Calculated properties

Calculations on an indium-for-zinc substitution ($\mathrm{In_{Zn}}$) (site 3 of 4) in Cd$_{4}$Zn$_{4}$S$_{7}$Se (space group P3m1) (1/12 substitution) with r2SCAN+rVV10 (remark: doubtful: it includes the strain energy of another functional's geometry) yield a substitution energy of 1.36 eV.
Calculations on SnPb5SeS5 (space group Pm) with PET-OMat-S (machine-learned potential) yield a volume of 27.4 Å³/atom.
With r²SCAN, we obtain for a rubidium-for-barium substitution ($\mathrm{Rb_{Ba}}$) in Ba$_{2}$SrGa (space group P4/mmm) (1/16 substitution) a lattice constant a of 4.201 Å, a lattice constant c of 10.72 Å, a mean distance from the doped site to its 13 nearest neighbours of 4.106 Å and a change in volume per atom of 0.738 %.
With r2SCAN-L, we obtain for a platinum-for-gold substitution ($\mathrm{Pt_{Au}}$) in La$_{2}$AuGe (space group P4/mmm) (1/8 substitution) (remark: doubtful: it includes the strain energy of another functional's geometry) a substitution energy of -0.62 eV.
Calculations on the (0001) surface of Fe6Co (space group R-3m) (11.3 Å film) with HISS (remark: doubtful: the cells may be in different spin or electronic states, so their differences needn't come from the stated change) yield a work function of 3.96 eV.
Calculations on HfTi$_{3}$Ni$_{2}$Si$_{4}$ (space group Amm2) with HISS yield a volume of 13.9 Å³/atom.
With r2SCAN0, we obtain for the neutral molybdenum vacancy ($\mathrm{V_{Mo}}$) in La$_{2}$MoO$_{6}$ (space group P2$_{1}$/c) (cell size N$_{atoms}$ = 36) a calculated widest gap near the Fermi level of 3.386 eV, a calculated gap between filled and empty levels of 3.386 eV, a net spin moment of the cell of 6 μB and a largest spin moment on one atom of 0.952 μB. As measured, undoped La2MoO6 (I-42m) has a band gap of 3.65 eV (powder, absorption edge from reflection spectrum).
With HSE06, we obtain for neutral germanium on the sulfur site ($\mathrm{Ge_{S}}$) (site 7 of 9) in Sn$_{8}$Ge$_{2}$S$_{9}$Se (space group P1) (vs. pure elements, 40 atoms/cell) (remark: doubtful: it includes the strain energy of another functional's geometry) a formation energy of 1.67 eV.
Calculations on the neutral tantalum vacancy ($\mathrm{Vac_{Ta}}$) (site 1 of 3) in Ta$_{4}$Nb$_{3}$VC$_{8}$ (space group P2/m) (cell size N$_{atoms}$ = 32) with r²SCAN yield a mean outward shift of the defect site's first shell of neighbours of 0.065 Å and a largest shift of a host atom of 0.137 Å.
With N12, we obtain for a sheet of WMo$_{4}$S$_{4}$Se$_{6}$ (space group Cm) (thickness of 2 layers) (remark: doubtful) an ionization potential of 5.21 eV.
Calculations on VSnGe (space group P3$_{2}$12) with PET-OMat-S (machine-learned potential) yield a shear modulus (Hill average) of 64.65 GPa, a Young's modulus (Hill average) of 164.6 GPa, a highest zone-centre vibration of the computed cell of 246.1 cm⁻¹, an energy of mixing from VGe2 and VSn2 in the P6222 structure of 42.22 meV/atom, a Poisson's ratio (Hill average) of 0.273 and a longitudinal speed of sound in a polycrystal of 5.165 km/s.
Calculations on a cadmium-for-copper substitution ($\mathrm{Cd_{Cu}}$) in CaCu$_{2}$O$_{4}$ (space group Pmna) (1/8 substitution) with r2SCAN+D4 (remark: doubtful: it includes the strain energy of another functional's geometry) yield a substitution energy of 0.70 eV.